crystal; space group; system; method; remark; result; observed
hexagonal Al3 Ge2 Pt1 Y3; P-62m; (10-10) surface, film thickness 6.0 Å; r²SCAN+D3(BJ)+SOC; -; E_surf 1.39 J m⁻²; -
anti-B-sesquioxide-type Mg3N2; C2/m; (100) surface, 15.3 Å film; HSE06 hybrid DFT; -; computed Eg^dir 1.633 eV; bulk Mg3N2 (Ia-3): band gap 2.8 eV
rhombohedral Cd1 S1; R3m; (11-20) surface, film thickness 8.2 Å; HSE06 hybrid DFT; -; ionization potential 6.66 eV; Cd1 S1 (P63mc): ionisation energy 7.21 eV
Zr3TiVAg; I4/mmm; -; SevenNet-0 (machine-learned potential); -; "G_VRH 17.97 GPa; Young's modulus (Voigt–Reuss–Hill average) 51.15 GPa; highest Gamma-point phonon wavenumber of the calculated cell 178.4 cm^-1; Poisson's ratio (Hill) 0.423; longitudinal wave velocity of the polycrystalline aggregate 4.481 km s⁻¹; polycrystalline transverse sound velocity 1.637 km s⁻¹"; -
monoclinic Br4 K2 Sn1; C2/m; -; GGA-PBEsol; -; lowest optical-branch frequency at the BZ center (negative for an imaginary mode) 42.77 cm^-1; -
cubic As1 Cr1 Mn1 Ru1; F-43m; (110) surface, film thickness 8.3 Å; GGA-PBEsol; doubtful; E_surf 2.20 J m⁻²; -
tetragonal Fe1 Ga3; P4_2/mnm; -; DD-RSH-CAM; -; "computed largest gap near EF 0.653 eV; computed E_LUMO − E_HOMO 0.653 eV"; -
TiIrCo4; F-43m; Rh substituting for Co, 1 in 16; rMS-RPBEl; doubtful; "near-Fermi-level density of states (DOS, window half-width ≈ 0.4 eV) 1.028 states/eV per atom; spin polarization around the Fermi energy -52.01 %; net spin magnetisation per cell 24.85 μB; maximum atom-resolved spin moment 1.740 μB"; -
monoclinic Ag2 Ba4 N1; P2_1/m; (010) surface, film thickness 7.7 Å; HSE06 hybrid DFT; doubtful: the cells may differ in a second way, such as a distortion that only some of them made, so their differences needn't come from the stated change; near-Fermi-level density of states (DOS, window half-width ≈ 0.2 eV) 0.615 states/eV per atom; -
orthorhombic Ge6 Ta2 W1; C222; -; GGA-PBEsol; -; elastic Debye temperature θD 422.5 K; -
Pd3NiSe6; R3; Br substituting for Se (site 1 of 2), 1 in 24; r²SCAN+rVV10; -; energy of substitution -0.08 eV; -
CaBi2O6; P-31m; -; r2SCAN meta-GGA; -; conduction-band effective mass 0.37 m_0; -
rhombohedral Al1 Nb2 V3; R-3m; tungsten incorporated on the vanadium sublattice (W(V)), 1/12 substitution; DFT-LDA; doubtful: it includes the strain energy of another functional's geometry; energy of substitution 0.02 eV; -
FeAl2; Fd-3m; Sn substituting for Al (14-fold site), 1 in 16; BLYP; -; "near-Fermi-level density of states (DOS, window half-width ≈ 0.4 eV) 0.649 states/eV per atom; net spin magnetisation per cell 0.009 μB; maximum atom-resolved spin moment 0.004 μB"; -
triclinic Au9 Mg2; P-1; -; r2SCAN meta-GGA; -; near-Fermi-level density of states (DOS, window half-width ≈ 0.4 eV) 0.262 states/eV per atom; -
orthorhombic MnAl6; -; copper incorporated on the manganese sublattice (CuMn), 1/4 substitution; optB86b-vdW; -; near-Fermi-level density of states (DOS, window half-width ≈ 0.4 eV) 0.358 states/eV per atom; -
IrRhCoAl3; Pmm2; neutral Co vacancy (site 1 of 2), 48-atom cell; GGA-PBEsol; -; "near-Fermi-level density of states (DOS, window half-width ≈ 0.4 eV) 0.310 states/eV per atom; maximum atom-resolved spin moment 0.000 μB"; -
orthorhombic Co2 Ta1 V3; Fmm2; -; r2SCAN meta-GGA; -; V/N 13.2 Å³/atom; -
VGeSb; P4/nmm; (100) surface, 5.4 Å film; PET-OMat-S (machine-learned potential); -; E_surf 1.24 J m⁻²; -
monoclinic Hf4 N3 O2; Cm; -; mBEEF; doubtful: it includes the strain energy of another functional's geometry; mixing energy relative to Hf4O5 and Hf4N5 in the I4/m structure -138.9 meV/atom; -
VP2S6; R3; -; r²SCAN+D3(BJ); -; ΔEf -0.56 eV/atom; -
triclinic Al2 Ba2 Ga2 S3 Se5; P1; -; r2SCAN meta-GGA; -; average distance from Se to its 2 nearest neighbors 2.409 Å; -
tetragonal As4 Ga3 In2 Sb1; I-4m2; neutral antisite gallium on the indium sublattice (GaIn), 30-atom cell, μi = μi(pure element); HSE06 hybrid DFT; doubtful: it includes the strain energy of another functional's geometry; formation energy E_f -0.23 eV; -
CdZnO2; Pna21; (100) surface, 14.7 Å film; HISS; -; ionization potential 6.77 eV; -
orthorhombic K2 Li2 Sn1 Te4; Fmm2; (110) surface, film thickness 17.3 Å; GGA-PBEsol; -; EA 4.25 eV; -
trigonal Ag3 S6 Sc1 Y2; P31m; -; HSE06 hybrid DFT; -; computed electronic band gap 2.99 eV; -
Sr2As; I4/mmm; -; GGA-PBEsol; -; V/N 31.6 Å³/atom; -
tetragonal Mo1 N8 U2 W1; I4/mmm; -; PBEsol+SOC; -; computed electronic band gap 0.00 eV; -
BaLaCuS3; Pnma; As substituting for S (site 1 of 3), 1 in 24; r²SCAN+D4; -; "net spin magnetisation per cell 0.994 μB; maximum atom-resolved spin moment 0.174 μB"; -
SrY2O4; Cmcm; Ba substituting for Sr, 1 in 4; rev-vdW-DF2; doubtful: it includes the strain energy of another functional's geometry; energy of substitution 0.58 eV; -
Cd5S2Se3; Imm2; (100) surface, 4.2 Å film; HSE06 hybrid DFT; -; EA 3.52 eV; -
tetragonal Al1 Nb2 Sb3; P-4m2; silicon incorporated on the antimony sublattice (SiSb) (8-fold site), 1/24 substitution; SG4; -; near-Fermi-level density of states (DOS, window half-width ≈ 0.4 eV) 0.291 states/eV per atom; -